We ran MACE-MPA-0 (machine-learned potential) on a nickel-for-palladium substitution (Ni_Pd) (13-fold site) in tetragonal Pd6CuSn2 intermetallic (No. 136) (substituted fraction x = 1/24) and found that its substitution energy is 0.67 eV.

When Cs3Rb2CuSb2 (R-3m) is calculated with BLYP, the shear modulus (Hill average) is 5.52 GPa, the Young's modulus (Hill average) is 14.44 GPa, the elastic constant C11 is 23.22 GPa, the elastic constant C12 is 10.56 GPa, the elastic constant C13 is 4.40 GPa and the elastic constant C33 is 27.37 GPa.

When an antimony-for-selenium substitution (Sb_Se) (2-fold site) in orthorhombic Ag2TeSe4 (No. 55) (substituted fraction x = 1/16) is calculated with r2SCAN meta-GGA (remark: doubtful: the cells may differ in a second way, such as a distortion that only some of them made, so their differences needn't come from the stated change), the density of states within about 0.4 eV of the Fermi level is 0.390 states/eV per atom.

We ran r2SCAN meta-GGA on MgTi4S8 (R-3m) and found that its lattice constant a is 6.846 Å and its lattice constant c is 18.47 Å.

When alpha-magnesium sesquicarbide is calculated with SCAN, the calculated smallest direct gap is 3.005 eV.

When a lead-for-aluminum substitution (Pb_Al) in rhombohedral MgAu4Zn2Al intermetallic (No. 166) (substituted fraction x = 1/4) is calculated with rev-vdW-DF2, the density of states within about 0.4 eV of the Fermi level is 0.262 states/eV per atom.

We ran r2SCAN-L on cubic SrTl intermetallic (No. 221) and found that its calculated band gap is 0.00 eV.

When a neutral As vacancy in CdSiAs2 (P-4m2) (32-atom cell) is calculated with r2SCAN meta-GGA, the density of states within about 0.4 eV of the Fermi level is 0.189 states/eV per atom.

When an indium-for-silver substitution (In_Ag) in orthorhombic Ru2NiAg intermetallic (No. 65) (substituted fraction x = 1/9) is calculated with HSE06 hybrid DFT, the density of states within about 0.4 eV of the Fermi level is 0.803 states/eV per atom.

When cubic yttrium iridium boride (Y2Ir6B) (No. 225) is calculated with r2SCAN+rVV10 (remark: doubtful: it includes the strain energy of another functional's geometry), the formation energy is -0.72 eV per atom.

When a neutral sodium monovacancy (V_Na) in orthorhombic sodium cadmium bromide (Na2CdBr4) (No. 65) (28-atom supercell) is calculated with r2SCAN meta-GGA, the mean outward shift of the defect site's first shell of neighbours is 0.030 Å and the largest shift of a host atom is 0.100 Å.

When the (101) surface of Sc4ZrRu5 (P4/mmm) (12.5 Å film) is calculated with r2SCAN+rVV10, the surface energy is 2.64 J/m².

We ran optB88-vdW on monoclinic titanium germanide (Ti5Ge) (No. 12) and found that its density of states within about 0.4 eV of the Fermi level is 1.287 states/eV per atom.

When a (11-20)-oriented surface of hexagonal Mo2CSi (No. 187) (4.4 Å slab) is calculated with DFT (PBEsol), the work function is 4.24 eV.

When triclinic Pb7GaS4Te4 (No. 1) (intermediate pair configuration) is calculated with GAM (remark: doubtful: it includes the strain energy of another functional's geometry), the interaction energy of the pair (negative for attraction) is -0.590 eV.

We ran r2SCAN+SOC on a nickel-for-zinc substitution (Ni_Zn) (next to 4 Ge and 8 Pt) in tetragonal magnesium platinum zinc germanide (MgPt4Zn2Ge) (No. 123) (25% Ni doping) and found that its density of states within about 0.4 eV of the Fermi level is 0.328 states/eV per atom, its net spin moment of the cell is 0.745 μB, its largest spin moment on one atom is 0.612 μB and its largest orbital moment on one atom, in size is 0.032 μB.

When the (100) surface of CaPdAlSi2 (I-4m2) (4.1 Å film) is calculated with DFT-LDA (remark: doubtful: it includes the strain energy of another functional's geometry), the surface energy is 1.31 J/m².

We ran HSEsol on a (11-20)-oriented surface of rhombohedral francium niobium fluoride (FrNbF6) (No. 148) (12.2 Å slab) and found that its ionization potential is 11.05 eV.

We ran DD-RSH-CAM on a phosphorus-for-nitrogen substitution (P_N) in beta-TaNO (12.5% P doping) and found that its calculated widest gap near the Fermi level is 2.388 eV and its calculated gap between filled and empty levels is 2.388 eV. When undoped TaNO (P21/c) is measured, the band gap is 2.4 eV (powder, metal-loaded photocatalyst).

We ran r2SCAN meta-GGA on orthorhombic yttrium vanadium oxide (YVO3) (No. 62) and found that its largest spin moment on one atom is 1.617 μB. When YVO3 (Pnma) is measured, the ordered moment is 1.72 μB (for V, at 10 K, by neutron diffraction, on a single crystal).

When P substituting for Se (site 5 of 5) in HfPt2SSe5 (P3m1) (1 in 20) is calculated with DFT-LDA (remark: doubtful: it includes the strain energy of another functional's geometry), the substitution energy is 1.37 eV.

We ran DFT-LDA on a neutral selenium monovacancy (V_Se) (site 1 of 3) in a sheet of Ga5InTe3Se3 (pure-element reservoirs, 36-atom supercell) (remark: doubtful: it includes the strain energy of another functional's geometry) and found that its formation energy is 2.70 eV.

We ran optB88-vdW on monoclinic YNiAl4 intermetallic (No. 11) and found that its density of states within about 0.4 eV of the Fermi level is 0.313 states/eV per atom.

When monoclinic NbTi3C2N2 (No. 6) is calculated with r2SCAN meta-GGA, the lattice constant a is 6.122 Å, the lattice constant b is 4.325 Å and the lattice constant c is 6.845 Å.